crystal, space group, system, functional, remark, result, expt.
tetragonal indium monotelluride, "I4/mcm, tetragonal", -, PET-OMat-S (machine-learned potential), -, atomic volume 33.8 Å^3/atom, InTe (Fm-3m): volume = 29.22 Å³/atom (diffraction)
Cr₆CSe₂, "C2/m, monoclinic", using the Ti₆CSe₂ cell parameters, HSE, doubtful, net spin moment 1.07 μB per atom, -
CuAuAl2Te4, I-4, at 2 GPa, HSE, -, calculated VBM–CBM gap 1.92 eV, -
TiZrVTe₆, "Cm, monoclinic", (001) in-plane biaxial strain of +1.6%, rVV10, -, net spin moment 0.18 μB per atom, -
CoAlGe, "Pnma, orthorhombic", -, r²SCAN, -, lattice parameter a 7.738 Å; unit cell dimension b 3.937 Å; length of lattice vector c 5.587 Å; mass per unit volume 6.186 g/cm3; mean NN distance 2.369 Å, -
tantalum pentoxide, "C2/m, monoclinic", uniaxial [001] strain of +1.6%, GGA-PBEsol, -, atomic volume 18.1 Å^3/atom, unstrained Ta2O5 (Pmmm): volume = 12.73 Å³/atom (diffraction)
Pt3CuAl2, P3m1, on the lattice of Ni3CuAl2, MACE-MPA-0 (machine-learned potential), -, incompressibility 460 GPa, -
Ga₄NP₂As, "P3m1, trigonal", "P3m1 ordered phase, 30% dissimilar pairs", GFN1-xTB (tight binding), -, atomic volume 20.6 Å^3/atom, -
YScCS, "P6₃mc, hexagonal", -, OFR2, -, formation energy -1.48 eV/atom, -
Hf₂NbS₅Te, "Cm, monoclinic", uniaxial [100] strain of -0.5%, rev-vdW-DF2, -, atomic volume 22.3 Å^3/atom, -
ordered MoS₁.₅Te₀.₂₅Se₀.₂₅, "Pm, monoclinic", -, r2SCAN+D3(BJ), -, electron effective mass m* 0.59 m_e, -
C₆H₈N₂O₃, "C2/c, monoclinic", 6 GPa, r2SCAN+D3(BJ), -, electron effective mass m* 2.54 m_e, -
Mn6Si3Ge, R3m, at 3 GPa, MACE-MPA-0 (machine-learned potential), -, atomic volume 12.7 Å^3/atom, -
TiRhCoCd, "I-4m2, tetragonal", using the TiRhCoIn cell parameters, HSE, -, calculated VBM–CBM gap 0.00 eV, -
CsK₂Au₃C₆, "C2/m, monoclinic", -, r²SCAN, -, electron effective mass m* 0.39 m_e, -
Rh₄NiCu₅, "P3m1, trigonal", (0001) in-plane biaxial strain of -1%, HISS, -, electronic density of states near the Fermi level (within about 0.2 eV) 0.275 states/eV per atom; spin polarization P close to the Fermi level -10.70 %; maximum site-projected spin moment 1.411 μB, -